DFT results

| Formula | Space group | Case | Functional | Remark | Result | experiment |
|---|---|---|---|---|---|---|
| gold zinc cadmium oxide (Au4ZnCdO8) | F-43m, #216 | - | SevenNet-l3i5 (machine-learned potential) | - | frequency of the lowest Γ-point optical mode (negative values denote imaginary frequencies) -339.4 cm-1 | - |
| Al4Ga2N3P3 | Cm, #8 | under biaxial strain of +2% in the (100) plane, other dimensions fixed | DFT (PBEsol) | - | strain energy 10.41 meV/atom; mean in-plane normal stress in the tension-positive convention 5.417 GPa | - |
| rutile MoO2 | - | biaxial ε_∥ = +1.5%, (110) plane | hybrid DFT (HSE06) | - | mean density of states in a window of roughly ±0.2 eV centred on E_F 0.083 states/eV per atom; degree of spin polarisation around E_F 100 %; maximum site-projected spin moment 1.439 μB | - |
| TiWAl6 intermetallic | C2/m, #12 | - | MACE-MPA-0 (machine-learned potential) | - | mean atomic volume 15 A^3/atom | - |
| calcium rhodium chloride (CaRhCl6) | R-3, #148 | - | DFT (r2SCAN) | - | mean atomic volume 24 A^3/atom | - |
| Ni5Ag3 | Fmmm | -3.6% uniaxial strain along [100] | DFT (r2SCAN) | - | cell parameter a 5.137 angstrom; unit-cell edge length b 7.537 angstrom; c-axis lattice parameter 10.70 angstrom; density 9.898 g/cm³; average nearest-neighbor distance 2.520 angstrom; minimum first-shell coordination distance d_min of Ni 2.470 angstrom | - |
| 14H-CSi | - | - | hybrid DFT (HSE06) | - | cell parameter a 3.074 angstrom; c-axis lattice parameter 35.18 angstrom; density 3.238 g/cm³; average nearest-neighbor distance 1.882 angstrom | a = 3.08, c = 35.277 Å (diffraction); CSi (4-layer polytype, P63mc): density = 3.21 g/cm³ (ceramic, sintered, mixed 4H/6H, powder with 0.6 wt% O) |
| magnesium selenide (MgSe2) | P-3m1, #164 | - | rev-vdW-DF2 | - | mean atomic volume 23 A^3/atom | - |
| GeLiNO | R-3, #148 | - | vdW-DF-C09 | doubtful: it includes the strain energy of another functional's geometry | formation energy from the elements -0.6 eV/atom | - |
| Pb2SSe | P4/nmm, #129 | - | GW (G0W0 from PBE) | - | computed minimum direct band gap 0.573 eV | PbS0.5Se0.5 (alloy, Fm-3m): band gap = 0.33 eV (300 K) |
| Co4CuAl5 | R-3m | +3% biaxial strain in the (0001) plane | DFT (r2SCAN) | - | mean density of states in a window of roughly ±0.2 eV centred on E_F 0.611 states/eV per atom; strain energy 25.83 meV/atom; mean in-plane normal stress in the tension-positive convention 11.32 GPa | - |
| S2Sc6Se2Te5 | C2/m, #12 | under 0.5 GPa pressure | HSE06+D3 | - | ΔV/V -2.151 % | - |
| cesium strontium beryllium fluoride (Cs2SrBe2F8) | R-3m, #166 | - | hybrid DFT (HSE06) | - | computed minimum direct band gap 9.099 eV | - |
| BrCl5K2Te | I4mm, #107 | -2.4% axial strain in the [100] direction | GW (G0W0 from r²SCAN) | - | computed minimum direct band gap 4.259 eV | - |
| alpha-SeSn | - | under +2.4% shear between [100] and [010] | rev-vdW-DF2 | - | m_e* 0.14 m₀ | - |
| B6NP5 | Pmm2, #25 | - | WC | - | hole effective mass (harmonic mean over directions) 0.299 m₀ | - |